Task: estimate the TM result for a PtBi2Se(11-20) slab [R-3m] (7.9 Å thick film).
Answer: work function Φ 4.3 eV

Task: estimate the HSE06 result for Pt6Al8Si [R-3].
Answer: computed VBM–CBM gap 0.0 eV

Q: What does LDA give for a ZrTiAs(100) slab [I4/mmm] (7.5 Å thick film)?
A: The DOS near E_F (about ±0.2 eV) is 1.097 states/eV per atom.

Task: estimate the HISS result for a 2D sheet of MgMoO4 [C2/c] (N = 2 layers).
Answer: computed VBM–CBM gap 5.5 eV
In experiments on MgMoO4 (C2/m), the optical gap is 4.97 eV (the energy at which the edge's Urbach tails converge, from 100 to 500 K, by optical absorption, on a single crystal).

Task: estimate the N12 result for a MnCoAlB2(010) slab [Amm2] (10.1 Å thick film).
Answer: computed VBM–CBM gap 0.0 eV

Task: estimate the HISS result for a sheet of ZrSn3S7Se [Pm] (1 layer).
Answer: computed VBM–CBM gap 1.5 eV

Q: What does HISS give for a Sc3Ru2Al(101) slab [P4/mmm] (6.1 Å thick film) (remark: doubtful: it includes the strain energy of another functional's geometry)?
A: The surface energy γ is 2.1 J/m².

Task: estimate the HSE06 result for wurtzite MnSe (remark: not the ground state).
Answer: computed VBM–CBM gap 1.8 eV
Measurements on MnSe (P63mc) find a band gap of 3.5 eV (nanostructure, optical gap).

Q: What does r2SCAN+D3(BJ) give for an ordered Mg0.5Zn0.5SiO3(001) slab [C2/c] (7.4 Å thick film)?
A: The surface energy γ is 1.7 J/m².

Q: What does WC give for the (110) surface of Co4Pt5Zn [P4/mmm] (5.7 Å film)?
A: The DOS near E_F (about ±0.2 eV) is 1.466 states/eV per atom and the maximum local spin moment is 2.075 Bohr magnetons.

Q: What does HISS give for an Au3Ag2Zn2(001) slab [C2/m] (12.6 Å thick film)?
A: The computed VBM–CBM gap is 0.0 eV.

Task: estimate the PBEsol result for delafossite AgAlO2 [R-3m].
Answer: strong-absorption edge at α = 10 × 10⁴ cm⁻¹ 2.831 eV, reflectance R at λ = 589 nm 21.37 %, RI at 589 nm 2.719, absorption index k at 589 nm 0.000, RI at 193 nm 0.929 and absorption index k at 193 nm 0.832

Q: What does r²SCAN give for Ti3Co2Cu [P-3m1]?
A: The unit-cell parameter a is 4.260 Å, the lattice constant c is 5.237 Å, the density ρ is 6.556 g/cm3, the avg. NN distance r_NN is 2.602 Å and the minimum interatomic distance is 2.595 Å.

Q: What does PET-OMAD-S (machine-learned potential) give for InGa5NP4As [R3]?
A: The bulk elastic modulus is 82 GPa.

Task: estimate the PBEsol result for a neutral Co-on-Al antisite in Co4PtNiAl2 [C2/m] (32-atom cell).
Answer: mean outward NN displacement Δr around the defect -0.036 Å and largest host-atom relaxation distance 0.053 Å

Q: What does HISS give for Cd substituting for In in Cr2InSe4 [I41/amd] (1 in 4)?
A: The DOS near E_F (about ±0.4 eV) is 0.104 states/eV per atom, the spin polarisation near the Fermi level is 92.42 %, the net spin magnetisation per cell is 26.96 Bohr magnetons and the maximum local spin moment is 3.618 Bohr magnetons.

Q: What does MS-PBEl give for a Cu2HgSiSSe3(010) slab [Cm] (12.0 Å thick film) (remark: doubtful: it includes the strain energy of another functional's geometry)?
A: The surface energy γ is 0.3 J/m².

Task: estimate the r²SCAN result for Sn5CdTe6 [C2/m].
Answer: E_form -0.3 eV per atom

Task: estimate the r²SCAN result for BaCdSbF [P4/nmm] (remark: doubtful).
Answer: lattice constant c 9.787 Å
Measurements on it find a = 4.579, c = 9.74 Å (200 K, diffraction).

Q: What does PBEsol give for an Al-on-Zn substitution (AlZn) in MgZnRhO4 [Imma] (1 out of 4) (remark: doubtful)?
A: The ΔE_sub is -4.1 eV.

Q: What does HSE12 give for a slab model of the (10-11) surface of Rb2HfCl6 (parent-cubic {111} orientation, thickness of about 12 Å, with replacement of the outermost rubidium by thallium)?
A: The electron affinity χ is 2.9 eV.

Task: estimate the PBEsol result for the (010) surface of Ta3Nb2C5 [Immm] (6.7 Å film).
Answer: work function Φ 3.6 eV

Q: What does vdW-DF-C09 give for a Sn-on-Nb substitution (SnNb) (site 2 of 2) in NbSe2 [P6_3/mmc] (1 out of 12) (remark: doubtful: it includes the strain energy of another functional's geometry)?
A: The ΔE_sub is 3.3 eV.

Q: What does PET-OMat-S (machine-learned potential) give for Tl2HfCl4IBr [Cm] (remark: doubtful: it relaxed to a cell whose proportions differ from the given one's by over 8%)?
A: The isotropic shear modulus μ (Hill approximation) is 1.75 GPa, the Hill Young's modulus E_H is 4.69 GPa, the highest phonon frequency at q = 0 for the cell used in the calculation is 298.6 cm⁻¹, the ΔH_mix relative to Tl2HfCl4Br2 (C2/m) and Tl2HfCl4I2 (C2/m) is 0.444 meV/atom, the ν_H is 0.344 and the polycrystalline longitudinal sound velocity is 1.222 km/s.

Q: What does PBEsol give for RbCuMnTe2 [F222]?
A: The magnetization M is 1.0 Bohr magnetons per atom.

Task: estimate the SevenNet-l3i5 (machine-learned potential) result for N substituting for O (site 6 of 7) in K3Na3Nb8P5O35 [R32] (1 in 35).
Answer: ΔE_sub 3.3 eV

Task: estimate the HISS+SOC result for the (100) surface of K2HOBr [P21/m] (19.0 Å film).
Answer: computed direct band gap 5.432 eV

Q: What does PBEsol give for Au4In4SnBi3 [Pm]?
A: The polycrystalline longitudinal sound velocity is 2.673 km/s, the transverse wave speed c_T in a polycrystalline solid is 1.108 km/s and the θ_D from elastic constants is 127.1 K.

Task: estimate the PBEsol result for the (001) surface of rutile MgF2 [P42/mnm] (13.8 Å film).
Answer: ionisation energy 7.8 eV

Q: What does LDA give for A15 Nb3Sn [Pm-3n]?
A: The DOS near E_F (about ±0.4 eV) is 1.186 states/eV per atom.

Task: estimate the r²SCAN result for an AlCu(010) slab [P2_1/m] (10.0 Å thick film).
Answer: work function Φ 4.7 eV

Q: What does SevenNet-l3i5 (machine-learned potential) give for ordered MgPbTe0.25S0.75Se [P1]?
A: The E_form is -0.8 eV per atom.